Al<sub>3</sub>Ga<sub>2</sub>InP<sub>6</sub> (P31m, No. 157); PBE (remark: doubtful); conduction-band effective mass: 0.32 m0
Co<sub>3</sub>Mn<sub>3</sub>Ni<sub>4</sub> (P4mm, No. 99); PBE; formation energy: 0.04 eV atom⁻¹
ordered Mg<sub>0.5</sub>Zn<sub>0.5</sub>O (R3m, No. 160), biaxial ε<sub>∥</sub> = +1.6%, (0001) plane; HSE06@PBE; calculated smallest direct gap: 3.279 eV; vs expt.: Mg0.5Zn0.5O (alloy, P63mc): band gap 4.5 eV (film)
Ga2Al3P2As3 (Cm); BLYP; conduction-band effective mass: 0.09 m0